Simulation summary

Formula	Symmetry	Method	Average volume per atom [Å³/atom]	expt.
YHf₂N₃	I4/mmm, #139	r²SCAN	12.4	-
SbSiTe₃	R3̄, #148	rev-vdW-DF2	32.2	-
BaGa2O4	P63	HSE	15.8	-
calcite-type FeBO3	R-3c	r2SCAN+U	9.0	volume = 8.95 Å³/atom (diffraction)
Sr2Zn(OH)6	P21/c	r2SCAN+rVV10	9.3	-
Ag2BeSnSe4	I-42m	r2SCAN+rVV10	24.1	-
orthorhombic YMnO₃	-	r²SCAN	11.3	YMnO3 (P63cm): volume = 12.49 Å³/atom (diffraction)
TaNb2Mo2	Cmcm	r²SCAN	16.9	-
Pb3Zn3V2TeO14	P321	HSE	14.8	volume = 14.47 Å³/atom (293 K, diffraction)
Ti₄CO	Imma, #74	r²SCAN	12.6	-
NdZnSbO	P4/nmm	HSEsol	20.2	-
MnCo₃	Fm3̄m, #225	r²SCAN	11.5	-
BaMg₂Sb₂	P3̄m1, #164	r2SCAN+rVV10	32.1	volume = 31.92 Å³/atom (diffraction)
Y2RhSi	Amm2	r²SCAN	21.9	-
Cu₂SiSe₃	Cc, #9	r²SCAN	20.6	-
BaCuZnF₇	P2₁/c, #14	r2SCAN+U	12.8	-
Ca₂PdCu₂	Immm, #71	r²SCAN	20.0	-
CdAl₄As₄Se	Imm2, #44	r²SCAN	23.8	-
Sc₃IrAl₃Si₂	P6̄2m, #189	GGA-PBEsol	16.8	-
ThHf₂N₄	Cmcm, #63	HSE	13.2	-
rock-salt LaSb	Fm3̄m, #225	r²SCAN	35.3	volume = 34.35 Å³/atom (diffraction)
LiV₄O₁₀	P2₁, #4	r2SCAN+U	12.5	-
GaGeTe	R3̄m, #166	r2SCAN+rVV10	27.7	-
CeHf7O16	P1	r2SCAN+rVV10	11.4	-